We ran PET-MAD-S 1.6 (machine-learned potential) on AgCuIn₂STe₃ (space group Cm) and found that its v_t (polycrystal) is 1.726 km/s and its θ_D from the mean sound velocity is 186.8 K.
We ran SG4 on the neutral Zr self-interstitial (Zrᵢ) in GaSiZr₄ (space group I422) (24-atom supercell, elemental reference states) (remark: doubtful: it includes the strain energy of another functional's geometry) and found that its defect formation enthalpy ΔH_f is 4.41 eV.
When the (110) surface of LiAlSe2 (space group I-42d) (6.2 Å film) is calculated with HSE06, the theoretical bandgap energy is 3.33 eV. In the lab, bulk LiAlSe2 (Pna21) shows a band gap of 3.6 eV (powder, optical band gap).
We ran MS-PBEl on ZrNb4TaGe4 (space group P4/m) and found that its theoretical bandgap energy is 0.00 eV.